First-principles data

[r2SCAN+rVV10] Cs2Sc4O7 (C2/m): volume = 15.6 Å³/atom
[r2SCAN+rVV10] Ti13Se8S18 (P-3m1): volume = 20.1 Å³/atom
[DFT-PBEsol] Co3Ir2Ga4Al2 (P-3m1): volume = 13.3 Å³/atom
[HSEsol] ScZrIr2 (P4/mmm): volume = 16.7 Å³/atom
[DFT-r2SCAN] Cu3Mg2SbO6 (P6322), non-spin-polarized: volume = 11.8 Å³/atom
[DFT-r2SCAN] La3YSi4O13 (P-1): volume = 13.2 Å³/atom
[DFT-r2SCAN] La6Ce3N10 (R3m): volume = 17.5 Å³/atom
[r2SCAN+rVV10] SrLa2GeTe2 (P-3m1): volume = 33.9 Å³/atom
[DFT-r2SCAN] CuMgWMoO8 (P-1): volume = 10.9 Å³/atom
[r2SCAN+rVV10] Cs2RbCuWTeS4 (P21/m): volume = 34.4 Å³/atom
[r2SCAN+rVV10] CsTi18Ru2Bi8O (P-3m1): volume = 21.0 Å³/atom
[DFT-HSE06] vanadium(V) oxide (Pnma): volume = 15.3 Å³/atom [experiment: V2O5 (Pmmn): volume 12.91 Å³/atom (diffraction)]
[vdW-DF-cx] TaSeCl (C2/m): volume = 21.6 Å³/atom
[HSE06+D3] HgI2 (Ibam): volume = 38.0 Å³/atom [experiment: HgI2 (P42/nmc): volume 39.46 Å³/atom (diffraction)]
[DFT-r2SCAN] cubic double perovskite strontium aluminum niobate: volume = 11.8 Å³/atom
[r2SCAN+rVV10] cadmium silicon phosphide (Pca21): volume = 21.0 Å³/atom
[r2SCAN+rVV10] Tl4Sn5S12 (P-1): volume = 25.5 Å³/atom [experiment: volume 25.54 Å³/atom (293 K, diffraction)]
[DFT-r2SCAN] normal spinel magnesium orthostannate (Fd-3m): volume = 11.2 Å³/atom
[DFT-HSE06] GaReO4 (C2/m): volume = 10.3 Å³/atom
[DFT-r2SCAN] RbY2Sc2Hf2B10O2 (P-6m2): volume = 11.6 Å³/atom
[r2SCAN+rVV10] La2MgSiN4 (P3121): volume = 14.7 Å³/atom
[DFT-HSE06] ordered Mg0.8Hg0.2S (R3m): volume = 23.3 Å³/atom
[HSEsol] Al2H6B3C3P5O20 (P21): volume = 11.0 Å³/atom
[DFT-r2SCAN] AgCuBeGeS4 (I-4): volume = 18.5 Å³/atom
[r2SCAN+rVV10] B5C6N5 (Cm): volume = 8.8 Å³/atom
[DFT-r2SCAN] LiNbO3-type zinc metatitanate: volume = 10.2 Å³/atom
[DFT-r2SCAN] NaLiSc2Hf4S12 (C2/m): volume = 22.8 Å³/atom
[DFT-r2SCAN] NaLaHf2O6 (Pmn21): volume = 13.2 Å³/atom
[DFT-r2SCAN] VNiB3 (Pmma): volume = 7.8 Å³/atom
[DFT-r2SCAN] Sc2Hf2GaC3 (R-3m): volume = 14.8 Å³/atom
[DFT-r2SCAN] CrNb4V2SiO20 (P-4): volume = 12.9 Å³/atom
[DFT-r2SCAN] Cr7C5 (C2/m): volume = 10.0 Å³/atom